DFT results

Task: estimate the DFT-HSE06 result for zincblende boron nitride.
Answer: theoretical minimum direct band gap 10.65 eV, ρ 3.54 g/cm^3 and ΔE vs. competing phases 41 meV/atom
As measured, it has a density of 3.45 g/cm³ (cubic (borazon), single crystal). As measured, BN (hexagonal (h-BN), P63/mmc) has a smallest direct gap of 6.4 eV (film, 300 K, photocurrent spectroscopy).

Task: estimate the DFT-r2SCAN result for technetium hydride (Tc<sub>3</sub>H) (#167).
Answer: formation enthalpy -0.04 eV atom⁻¹

Q: What does DFT-PBEsol give for ScPt4Sn5 (P-6m2)?
A: The formation enthalpy is -0.66 eV atom⁻¹.

Q: What does DFT-PBEsol give for the (110) surface of AcMg2In (Fm-3m)?
A: The vacuum work function is 3.41 eV.

Q: What does DFT-r2SCAN give for LaMg<sub>5</sub>S<sub>11</sub>Sb<sub>9</sub>Se<sub>9</sub> (#1)?
A: The formation enthalpy is -0.82 eV atom⁻¹.

Q: What does Boltzmann equation in r2SCAN+U give for NiMnF6 (R-3) (temperature: 300)?
A: The r2SCAN+U BTE mode-averaged phonon linewidth normalized by frequency at 300 K is 1.84 % and the κ<sub>C</sub>/(κ<sub>P</sub> + κ<sub>C</sub>) at T = 300 K (r2SCAN+U phonon BTE) is 2.91 %.

Task: estimate the r2SCAN+rVV10 result for Ba<sub>3</sub>O<sub>5</sub>S<sub>2</sub>Sn<sub>2</sub> (#139).
Answer: average volume per atom 17.8 Å³ per atom

Task: estimate the DFT-r2SCAN result for AsGaSi<sub>4</sub>(104) (#19).
Answer: surface formation energy 1.14 J/m2

Q: What does DFT-r2SCAN give for yttrium cobalt iridium hydride (Y<sub>2</sub>CoIrH<sub>12</sub>) (#166)?
A: The ρ is 5.83 g/cm^3, the ΔE vs. competing phases is 3 meV/atom and the cohesive energy per atom is 3.47 eV atom⁻¹.

Task: estimate the r2SCAN with independent particles and HSE06's gap result for S<sub>10</sub>Se<sub>14</sub>Te<sub>6</sub>W<sub>15</sub> (#174).
Answer: variation of the optical absorption onset with polarisation 1.10 eV, ε<sub>∞</sub> (IPA) 12.92, theoretical maximum solar cell efficiency for a film 500 nm thick 22.0 % and α at λ = 589 nm 3.76 per μm

Q: What does DFT-PBEsol give for LuYFe<sub>4</sub> intermetallic (#216)?
A: The lowest principal resistivity ρ<sub>min</sub> at 300 K (phonon scattering only) is 24.25 micro-ohm cm, the mean spin polarization of the phonon-limited electrical conductivity is -5 %, the magnitude of the mean phonon-limited current spin polarization is 5 % and the phonon-limited current spin polarization P, maximized over direction is 5 %.

Task: estimate the r2SCAN+rVV10 result for a (01-18)-oriented surface of lithium tin sulfide (Li<sub>2</sub>Sn<sub>2</sub>S<sub>3</sub>) (#166).
Answer: surface formation energy 0.39 J/m2

Task: estimate the the Boltzmann equation for a metal (on r2SCAN's electron-phonon coupling, with PBEsol's spin-orbit correction) result for CsTi3Bi5 (P6/mmm) (spin-orbit: if heavy).
Answer: r2SCAN electron-phonon resistivity at 300 K, SOC-corrected where applicable 44.23 micro-ohm cm, lowest principal resistivity ρ<sub>min</sub> at 300 K (phonon scattering only) 29.58 micro-ohm cm, ρ<sub>max</sub>/ρ<sub>min</sub> over crystal directions 163.47, r2SCAN electron mean free path at 300 K, including any spin-orbit correction 5.9 nm, Drude momentum relaxation time of electrons at 300 K in r2SCAN, with any spin-orbit coupling correction included 9.4 fs and r2SCAN resistivity of a square wire of width 8 nm at 300 K, including any spin-orbit correction 38.9 micro-ohm cm

Task: estimate the r2SCAN+rVV10 result for CdSi7P2 (I-4m2).
Answer: formation enthalpy -0.06 eV atom⁻¹

Task: estimate the r2SCAN+rVV10 result for copper chromium disulfide (#186).
Answer: rigidity modulus 43 GPa and Young modulus 114 GPa

Q: What does r2SCAN+rVV10 give for a (22-1)-oriented surface of cadmium beryllium telluride (CdBe<sub>2</sub>Te<sub>3</sub>) (#9)?
A: The surface formation energy is 0.60 J/m2.

Task: estimate the DFT-r2SCAN result for the (001) surface of Fe2CoCuBe4 (P4/mmm).
Answer: surface formation energy 1.90 J/m2

Task: estimate the perturbation theory (r2SCAN) result for S<sub>2</sub>Sc<sub>2</sub>Se (#71).
Answer: high-frequency dielectric constant ε<sub>∞</sub> used in the AMSET calculation 7.6

Q: What does r2SCAN, harmonic give for apatite-type O<sub>12</sub>Pb<sub>3</sub>Si<sub>3</sub>Y<sub>2</sub> (element: Pb)?
A: The min ω<sub>opt</sub>(Γ) (r2SCAN, < 0 if imaginary) is 50 cm⁻¹, the max. phonon frequency at q = 0 (r2SCAN, without NAC) is 1046 cm⁻¹, the lowest cell-doubling phonon frequency (r2SCAN, negative if imaginary) is 34 cm⁻¹, the frequency of the most unstable phonon mode from r2SCAN (negative, or 0 if all modes are stable) is 0 cm⁻¹, the ω<sub>max</sub> (r2SCAN) is 1046 cm⁻¹ and the phonon DOS centroid (r2SCAN) is 392 cm⁻¹.

Q: What does perturbation theory (r2SCAN) give for monoclinic copper germanium sulphide?
A: The high-frequency dielectric constant ε<sub>∞</sub> used in the AMSET calculation is 11.5.

Q: What does an independent-particle absorption spectrum (r2SCAN, shifted to HSE06's gap) give for ordered Sr<sub>0.5</sub>Ca<sub>0.5</sub>O<sub>2</sub> (#12) (gap: HSE06, wavelength: 589, thickness: 500)?
A: The theoretical absorption onset offset E<sub>onset</sub> − E<sub>g</sub> is 0.21 eV, the refractive index at 589 nm is 1.78 and the refractive-index anisotropy at 589 nm is 0.179.

Q: What does DFT-r2SCAN give for the (101) surface of CsBiUO6 (Imma)?
A: The ionization energy is 5.11 eV.

Task: estimate the DFT-r2SCAN result for Re<sub>3</sub>Mn intermetallic (#194).
Answer: total magnetic moment per atom 0.00 Bohr magnetons per atom

Q: What does r2SCAN+U, at 0 K, by one route give for manganese(II) titanate-II?
A: The spontaneous polarization is 90.7 μC cm⁻².